When a (110) slab of Cu2BeGeTe4 [No. 82] is calculated with r2SCAN+rVV10 (remark: may be polar), the surface energy per unit area is 0.60 J m⁻².
We ran r2SCAN+rVV10 on ZnInAsSe [No. 160] and found that its lowest phonon frequency ω_min across Γ (acoustic modes excluded) and the cell-doubling q-points in vdW-inclusive r2SCAN is 35 cm^-1.
We ran r2SCAN+rVV10 on a (100) slab of K2HgSnSe4 [No. 121] and found that its ionization energy is 5.88 eV.
When CuMoO4-III is calculated with Meep, on r2SCAN+U with the gap of HSE06, the extinction ratio of the wire grid at 365 nm is 3.1 dB and the WGP transmittance at 365 nm is 91 %.
When HfFe6Ga6 [No. 71] is calculated with r2SCAN+DMFT at 600 K with a fixed double counting, the DMFT luminous transmittance of a 10 nm thick metallic film is 22 %, the paramagnetic gap from the DMFT optics calculation is 0.0 eV, the ∫σ_DMFT(ω)dω/∫σ_band(ω)dω for ħω below 0.5 eV is 68 %, the optical absorption coefficient α at λ = 5000 nm (DMFT) is 26.0 per μm, the DMFT-calculated reflectivity R at λ = 5000 nm is 81 % and the DMFT solar absorptance of a flat surface is 42.8 %.
When NaCl-type BaO is calculated with a model fitted to full electron-phonon transport (PBEsol, on bands fitted to HSE06's, with spin-orbit coupling), the peak directionally averaged thermoelectric power factor for holes, predicted by a model fit to full matrix elements is 6.4 μW/(cm K²).
When In4Se3 [No. 58] is calculated with derived from AMSET without the carriers' screening of phonons (r2SCAN's bands fitted to HSE06's, with spin-orbit coupling), and from the phonons' Boltzmann equation (r2SCAN+rVV10), the maximum n-type thermoelectric figure of merit at 600 K (κ_L scaled from 300 K) is 0.588.
When CaMgBi [No. 129] is calculated with r2SCAN+rVV10, from the optical spectrum, the ħω_p (Drude) is 3.34 eV.
When Hf3ZrBN3 [No. 221] is calculated with r2SCAN meta-GGA, the width of the hyperbolic energy window is 0.00 eV, the chroma in the L*a*b* color space is 15, the lightness index L* is 74, the colour coordinate a* is 4, the yellowness (b*) is 14 and the lowest plasma energy E_p over electric-field directions is 5.67 eV.
When Ac3PbC [Pm-3m] is calculated with r2SCAN meta-GGA, the formation enthalpy is -0.37 eV per atom.
We ran r2SCAN+DMFT at 600 K with no U on the anions on Sc4TiN5 [No. 87] (double counting: following, bands: r2scan, kelvin: 600, wavelength: 633) and found that its paramagnetic gap from the DMFT optics calculation is 0.0 eV, its DMFT-calculated reflectivity R at λ = 633 nm is 14 %, its optical absorption coefficient α at λ = 633 nm (DMFT) is 6.4 per μm, its ∫σ_DMFT(ω)dω/∫σ_band(ω)dω for ħω below 0.5 eV is 103 %, its solar absorptivity of the planar metal surface from dynamical mean-field theory is 60 % and its DMFT luminous transmittance of a 10 nm thick film is 74.1 %.
We ran r2SCAN+U on K2Cu9CdV6O26 [No. 6] and found that its rigidity modulus is 24 GPa and its Young's modulus is 67 GPa.
When Cu2Al2Te3Se [No. 5] is calculated with r2SCAN+rVV10, the magnetic moment is 0.00 μB per atom.
When monticellite (CaMgSiO4) is calculated with r2SCAN meta-GGA, the maximum directional lattice thermal conductivity at 300 K from the Boltzmann transport equation with r2SCAN is 7.71 W/m·K.
When Mn3OF5 [No. 65] is calculated with r2SCAN meta-GGA, the calculated VBM–CBM gap is 0.96 eV.
We ran r2SCAN meta-GGA on Sc4GeS3 [No. 65] and found that its formation enthalpy is -1.84 eV per atom.
When Zr2TcIn [No. 225] is calculated with r2SCAN meta-GGA, the formation enthalpy is -0.30 eV per atom.
When Zr3GeO8 [No. 121] is calculated with r2SCAN meta-GGA, the highest directional κ_L at 300 K (r2SCAN) is 4.87 W/m·K.
When Ta5W2 [No. 139] (spin-orbit: if heavy) is calculated with the Boltzmann equation for a metal (r2SCAN, scaled by Ziman's formula, with PBEsol's spin-orbit correction), the phonon contribution to the resistivity at 77 K from Ziman's formula with the r2SCAN functional and any spin-orbit coupling (SOC) correction is 2.59 uOhm cm.
We ran time-dependent r2SCAN on MnIrS4 [No. 14] and found that its main EELS peak energy (TDDFT) is 25.5 eV.
When MgZn3O4 [No. 8] is calculated with HSE06 hybrid DFT, the calculated E_g (direct) is 3.08 eV. Measurements on MgZn3O4 (alloy, P63mc) find a band gap of 3.83 eV (film, optical absorption).
When Rb2PtS2 [No. 71] is calculated with r2SCAN+rVV10, the formation enthalpy is -1.11 eV per atom.
We ran r2SCAN meta-GGA on Ba2ZnWO6 [No. 225] and found that its lattice thermal conductivity along the a axis at 300 K from the Boltzmann transport equation with r2SCAN is 4.56 W/m·K, its lattice contribution to the thermal conductivity along b at 300 K (Boltzmann transport, r2SCAN meta-GGA) is 4.56 W/m·K, its c-axis κ_lat at 300 K from first-principles Boltzmann transport (r²SCAN) is 4.56 W/m·K, its Λ at κ_cum/κ_L = 0.5 (r2SCAN phonon BTE, 300 K) is 10.7 nm, its directionally averaged lattice thermal conductivity κ_l at 300 K for a monoisotopic composition (Peierls–Boltzmann equation, r2SCAN) is 4.60 W/m·K and its τ_4ph⁻¹/τ_tot⁻¹ for heat-carrying modes (r2SCAN-BTE, T = 300 K) is 11.0 %.
We ran r2SCAN+U on Sr2Cu(BO3)2 [No. 14] (remark: the magnetic order is undecided) and found that its magnetic moment is 0.09 μB per atom.
We ran r2SCAN, harmonic on LaScS3 [No. 62] (element: La) and found that its minimum optical phonon frequency at q = 0 (r2SCAN, imaginary given as negative) is 55 cm^-1, its largest vibrational wavenumber at the Brillouin-zone centre (r2SCAN, LO shift omitted) is 357 cm^-1, its r2SCAN frequency of the softest cell-doubling mode (imaginary shown as negative) is 43 cm^-1, its frequency of the leading phonon instability in r²SCAN (negative, 0 if no mode is unstable) is 0 cm^-1, its maximum phonon frequency (r2SCAN) is 388 cm^-1 and its r2SCAN phonon frequency averaged over all modes is 196 cm^-1.
When Hg2Cd2ZnSe5 [No. 119] is calculated with HSEsol, the magnetic moment is 0.00 μB per atom.
When Fe3InGe2 [No. 191] is calculated with r2SCAN meta-GGA, the magnetic moment is 0.00 μB per atom.
When a (001) slab of ThMo2Si2C [No. 123] is calculated with r2SCAN meta-GGA, the work function φ is 3.00 eV.
When SrSi6N8 [No. 44] is calculated with an optimally tuned hybrid (PBE-based, with a spin-orbit correction), the calculated lowest direct band gap minus fundamental band gap from the optimally tuned hybrid is 0.42 eV.
We ran HSE06 hybrid DFT on Bi2GeTe4 [No. 166] and found that its calculated VBM–CBM gap is 0.83 eV. Experimentally, it has a band gap of 0.19 eV (trigonal).
When CaBeP [No. 194] is calculated with r2SCAN, from the Fermi surface, the direction-averaged plasma frequency is 4.23 eV.
We ran r2SCAN meta-GGA on a (110) slab of CuCd2GaSe4 [No. 121] and found that its surface energy per unit area is 0.38 J m⁻².